Calculated properties

Ag2CO3 (P21/m)
functional: GGA-PBE
theoretical band gap: 0.50 eV
observed: band gap 2.5 eV (monoclinic)

GaAlNAs (R3m)
functional: GGA-PBE
E$_{form}$: -0.31 eV/atom

Co$_{4}$HfZrSiGe$_{3}$ (Amm2)
functional: MACE-MPA-0 (machine-learned potential)
transverse acoustic velocity v$_{T}$ in polycrystalline form: 2.909 km s⁻¹
Debye temperature from elastic constants: 398.8 K

BaFe$_{2}$PAs (I4mm)
functional: RPBE
electronic density of states near the Fermi level (within about 0.2 eV): 0.589 states/eV per atom

Ge$_{3}$Si$_{3}$N$_{8}$ (P-6), neutral v$_\text{N}$ (next to 3 Ge), 28-atom supercell, referenced to the pure elements
functional: PW91
remark: doubtful: it includes the strain energy of another functional's geometry
defect formation enthalpy ΔH$_{f}$: 2.60 eV

Ti6BSn2 (P-62m), Ga substituting for Sn, 1 in 6
functional: GGA-PBE
electronic density of states near the Fermi level (within about 0.4 eV): 0.869 states/eV per atom

wurtzite cadmium(II) selenide (P6$_{3}$mc), (10-10)-oriented surface, 14.9 Å thin film
functional: HSE06@PBE
electron affinity: 4.38 eV
observed: CdSe (hexagonal, P63mc): electron affinity 4.95 eV

Ga$_{4}$P$_{2}$AsSb (R3m)
functional: GGA-PBEsol
volume: 22.7 Å3/atom

Ga$_{3}$AlAs$_{2}$Bi$_{2}$ (Cm)
functional: PET-MAD-S 1.6+D3(BJ) (machine-learned potential)
remark: without LO-TO splitting
highest optical phonon frequency at Γ: 343 1/cm

ZnSiCS (R3m), two-dimensional crystal, 3L
functional: LDA
electronic density of states near the Fermi level (within about 0.2 eV): 0.232 states/eV per atom

Pd$_{2}$GeSi (P2$_{1}$/m), (010)-oriented surface, 5.2 Å thin film
functional: GGA-PBEsol
mean NN distance: 2.403 angstrom
separation of the film's two opposite outermost atomic planes: 3.436 angstrom
smallest interatomic separation: 2.369 angstrom

Mo$_{4}$W$_{2}$C$_{3}$Si$_{3}$ (P321)
functional: GGA-PBE
electronic density of states near the Fermi level (within about 0.4 eV): 0.448 states/eV per atom

GeSi3O8 (Immm), neutral Si vacancy (site 1 of 2), 48-atom cell, from the pure elements
functional: MACE-MPA-0+D3(BJ) (machine-learned potential)
defect formation enthalpy ΔH$_{f}$: 14.07 eV

Hf2Ti3CN4 (R3m), S substituting for N (site 1 of 4), 6.25% S
functional: GGA-PBEsol
lattice parameter a: 3.102 angstrom
c: 37.94 angstrom
average of the 6 shortest interatomic distances from the doping site: 2.378 angstrom
lattice volume change on a per-atom basis: 2.529 %

LaCu$_{2}$Sn$_{2}$ (P4/nmm)
functional: PET-OMat-S (machine-learned potential)
volume: 21.7 Å3/atom
observed: volume 20.94 Å³/atom (diffraction)

sulvanite-type copper niobium sulfide
functional: GGA-PBEsol
lattice parameter a: 5.425 angstrom
observed: a = 5.501 Å (powder XRD)

CaMgGe (F-43m), (110)-oriented surface, 9.6 Å thin film
functional: r²SCAN
surface energy per unit area: 0.77 J m-2

TaSiAs (P4/nmm), Nb substituting for Ta, 1 in 8
functional: GGA-PBEsol
electronic density of states near the Fermi level (within about 0.4 eV): 0.241 states/eV per atom

In2GaSb3 (Imm2), (010) surface, 6.9 Å film
functional: GGA-PBE
remark: doubtful: the gap is so narrow that the bands may be crossed or inverted
theoretical band gap: 0.05 eV

As$_{4}$P$_{3}$I$_{3}$ (Cm)
functional: PBE+D3(BJ)
E$_{form}$: 0.15 eV/atom

PbSb2O3S3 (Cm), neutral O vacancy (site 1 of 2), 27-atom cell, from the pure elements
functional: GGA-PBEsol
defect formation enthalpy ΔH$_{f}$: 2.71 eV

MgCdSe2 (Pmn21), (110) surface, 7.6 Å film
functional: GGA-PBEsol
surface energy per unit area: 0.74 J m-2

MgZr (R-3m), (11-20) surface, 9.1 Å film
functional: GGA-PBEsol
E$_{vac}$ − E$_{F}$: 3.45 eV

TiCuAl3 (P3m1), Zn substituting for Cu, 1 in 6
functional: GGA-PBEsol
substitution energy: 0.38 eV